Q: What does r2SCAN+rVV10 shifted to the HSE06 gap give for indium vanadium selenide (InVSe₂) (space group No. 8)?
A: The refractive index in the long-wavelength limit is 4.17, the ion-clamped dielectric constant is 17.4, the n(589 nm) is 3.79, the birefringence in the long-wavelength limit is 0.485, the Δn(589 nm) is 0.240 and the direct optical absorption onset E_onset at 1 μm⁻¹ is 0.64 eV.

Q: What does r2SCAN shifted to the HSE06 gap give for tin oxide (SnO₂) (space group No. 62)?
A: The refractive index in the long-wavelength limit is 1.87, the ion-clamped dielectric constant is 3.50, the n(589 nm) is 1.91, the birefringence in the long-wavelength limit is 0.083, the Δn(589 nm) is 0.079 and the Abbe value is 31.
Experiment gives SnO2 (P42/mnm) an electronic permittivity of 4.05 (average over crystal directions). Experiment gives SnO2 (cassiterite, P42/mnm) a size of the birefringence of 0.096 (at 589 nm, mean value, natural mineral). Experiment gives SnO2 (rutile, P42/mnm) a refractive index of 2.006.